Simulation summary

Q: What does r2SCAN+rVV10 give for kesterite Cu2BeSnSe4?
A: The bulk modulus B is 71 GPa.

Q: What does r²SCAN give for hexagonal Nb2Zn3Al (P6_3/mmc, no. 194)?
A: The density is 7.58 g/cc, the decomposition energy (negative if stable) is -8 meV/atom, the cohesive energy is 3.80 eV/atom and the electronic DOS g(EF) is 0.40 per eV per atom.

Q: What does r2SCAN+rVV10 give for orthorhombic V3Mn4Al (Pmmm, no. 47)?
A: The bulk modulus B is 102 GPa.

Q: What does Boltzmann equation in the hybrid HSE06 give for tetragonal SrCu2O2 (I4_1/amd, no. 141) (temperature: 300)?
A: The average lattice thermal conductivity at room temperature from the Boltzmann transport equation (HSE06) is 2.29 W/(m K), the HSE06-BTE phonon thermal conductivity at room temperature, minimised over all directions is 2.21 W/(m K), the κL,max/κL,min at room temperature (HSE06, BTE) is 1.10, the mean relative phonon linewidth at room temperature (BTE, HSE06) is 7.62 % and the off-diagonal share of the lattice thermal conductivity at room temperature in an HSE06 BTE calculation is 15.46 %.

Task: estimate the r²SCAN result for YSc(BO3)2 (R-3).
Answer: enthalpy of formation -3.3 eV/atom

Q: What does r²SCAN give for cubic RuTe2 (Pa-3, no. 205)?
A: The largest eigenvalue of κ_lat (r2SCAN, phonon BTE, T = 300 K) is 16.97 W/(m K) and the lattice thermal conductivity enhancement on isotopic purification at room temperature (r2SCAN) is 13.7 %.

Q: What does r²SCAN give for defect chalcopyrite CdGa2S4 (I-4, no. 82) (remark: without LO-TO splitting)?
A: The highest Γ-point phonon frequency is 363 cm⁻¹.
In the lab, it shows a highest zone-centre phonon of 363 cm⁻¹ (single crystal, room-temperature Raman).

Task: estimate the r2SCAN+rVV10 result for the (100) face of arsenopyrite-type FeAsTe (non-spin-polarized).
Answer: surface formation energy 1.1 J/m²